Simulation summary

| Compound | Space group | System | Theory | Cell volume per atom [A^3/atom] | experiment |
|---|---|---|---|---|---|
| TlMgO6I | #149 | at 12 GPa | PBEsol | 11.2 | - |
| Ag4SiGeS6 | #8 | - | MACE-MPA-0 (machine-learned potential) | 22.3 | - |
| BiSbTe5 | #8 | -1% uniaxial strain along [010] | r2SCAN+D3(BJ) | 37.5 | - |
| CsHS | #87 | - | LDA | 22.8 | - |
| Bi2Ti4O11 (bismuth titanium oxide) | #12 | -1% uniaxial strain along [010] | HSE06 | 12.1 | unstrained Bi2Ti4O11 (C2/m): volume 12.24 Å³/atom (diffraction) |
| SnGe2SiO8 | #12 | - | PBEsol | 9.6 | - |
| Sn5GeC4 | Imm2 | - | HISS | 17.5 | - |
| ordered Si0.5Sn0.25Ge0.25 | #9 | +1% uniaxial strain along [001] | GFN1-xTB (tight binding) | 24.7 | - |
| In2C | P63/mmc | - | r²SCAN | 18.9 | - |
| Rb4CsI4Cl | #71 | - | PET-OMAD-S (machine-learned potential) | 46.8 | - |
| B2 AlRu | #221 | +0.75% biaxial strain in the (110) plane | HSE06 | 13.2 | unstrained AlRu (Pm-3m): volume 13.39 Å³/atom (diffraction) |
| ScGa4AlSb6 (scandium gallium aluminum antimonide) | #156 | - | PBEsol | 29.6 | - |